Computed values

- trigonal TaHfN in P31m, #157: r2SCAN average volume per atom 14.1 Å3/atom
- TaVSn2S6TeSe in P3m1, +0.8% biaxial strain in the (0001) plane: HSEsol magnetic moment 0.13 μB per atom
- trigonal Ga₂AlN₃ in P3m1, #156: PBE theoretical direct band gap 2.384 eV; vs experimental value: Ga2AlN3 (alloy, P63mc): band gap = 4.09 eV (film, photoluminescence peak)
- monoclinic ordered Ga₀.₂₅Al₀.₇₅N in Cm, #8, -0.5% biaxial strain in the (001) plane: PET-OMAD-S (machine-learned potential) average volume per atom 10.6 Å3/atom
- ScIn3N4 in P3m1, +1.6% biaxial strain in the (0001) plane: PBEsol theoretical direct band gap 0.563 eV
- orthorhombic LiAg₃Pd₂H₄ in Amm2, #38: r2SCAN a-axis lattice constant 4.571 Å, lattice constant b 4.582 Å, c-axis length 10.71 Å, ρ_calc 8.105 g/cm3, mean nearest-neighbour (NN) spacing 1.818 Å, shortest bond length from Pd to its first coordination sphere 1.678 Å
- cubic indium phosphide in F-43m, #216, +2% biaxial strain in the (001) plane: PBEsol average volume per atom 25.7 Å3/atom; vs experimental value: unstrained InP (F-43m): volume = 25.03 Å³/atom (diffraction)
- hexagonal CaZnGeSe₃ in P-6, #174: r2SCAN average volume per atom 24.7 Å3/atom
- BiRuLa2O6 in R3: PBE (remark: doubtful: the cell's symmetry or starting geometry may have kept it from a lower structure) a-axis lattice constant 5.962 Å, c-axis length 14.84 Å, ρ_calc 7.457 g/cm3, mean nearest-neighbour (NN) spacing 2.174 Å
- tetragonal Ti₂Pt₂SiGe in P-4m2, #115, -1.2% uniaxial strain along [100]: PBEsol lowest zone-center optical phonon frequency (negative if imaginary) 112.6 cm-1
- NbMo in Pm-3m: MS2 average volume per atom 16.5 Å3/atom
- tetragonal ordered InSb₀.₅As₀.₅ in P-4m2, #115: r2SCAN0 (remark: doubtful: the run may have ended in a false, metastable or unconverged electronic or spin state) theoretical E_gap 0.35 eV; vs experimental value: InSb0.5As0.5 (alloy, zinc blende, F-43m): band gap = 0.11 eV (film, 5 K, magneto-infrared transmission)
- cubic Mg₃Cu₃As₄ in P-43m, #215: PBE formation energy -0.16 eV/atom
- trigonal ordered PtS₀.₅Se₁.₅ in P-3m1, #164, P-3m1 order with 25% unlike pairs: LDA (remark: doubtful: it includes the strain energy of another functional's geometry) formation energy -0.40 eV/atom
- B2 VFe: r2SCAN (remark: doubtful) elastic stiffness c12 56.67 GPa, elastic stiffness c44 96.17 GPa, maximum local spin moment 2.575 μ_B, ν_VRH 0.184, polycrystalline longitudinal sound velocity 5.961 km/s, vt (polycrystal) 3.710 km/s; vs experimental value: ordered moment = 1.14 μB (CsCl type, ordered, for Fe, approximate, derived from sublattice moments of 80% ordered sample)
- trigonal CaH₂O₂ in P-3m1, #164, +4.5% biaxial strain in the (0001) plane: r2SCAN+D4 total energy per atom referenced to zero strain 16.29 meV per atom, average of the two in-plane principal stresses (tension taken as positive) 5.571 GPa
- TiSiO4 in Cmmm, -0.8% biaxial strain in the (001) plane: PBE (remark: doubtful) static relative permittivity 158.9; vs experimental value: Ti0.5Si0.5O2 (alloy): static permittivity = 23 (sol-gel film calcined at 600 C, 0.5 kHz to 13 MHz, approximate)
- cuprite-type silver(I) oxide, +1.6% uniaxial strain along [110], other dimensions held: PBE (remark: without LO-TO splitting) highest-frequency Γ mode without LO–TO splitting 503 cm-1; vs experimental value: unstrained Ag2O (Pn-3m): highest zone-centre phonon = 540 cm⁻¹ (powder, 300 K, far-infrared absorption)
- bcc iron in Im-3m, #229, started as Fmmm: EAM (force field) bulk elastic modulus 179 GPa; vs experimental value: bulk modulus = 172 GPa (polycrystal, 298 K)
- GeSb2Te4 in I-4m2: MACE-MPA-0 (machine-learned potential) (remark: doubtful: it includes the strain energy of another functional's geometry) formation energy -0.04 eV/atom; vs experimental value: GeSb2Te4 (phase not stated): formation enthalpy = -92 kJ/mol
- orthorhombic ordered Sn₀.₂₅Si₀.₇₅O₂ in Pmm2, #25, +2% uniaxial strain along [001], other dimensions held: PBE electron effective mass 0.31 m0
- zinc-blende Si₀.₅Ge₀.₅ in F-43m, #216: LAK average volume per atom 22.2 Å3/atom
- Hg2AsBr in P3m1: SevenNet-0 (machine-learned potential) lowest zone-center optical phonon frequency (negative if imaginary) -71.23 cm-1
- tetragonal Zr₄CSb₄ in I4/mmm, #139: HSEsol theoretical E_gap 0.00 eV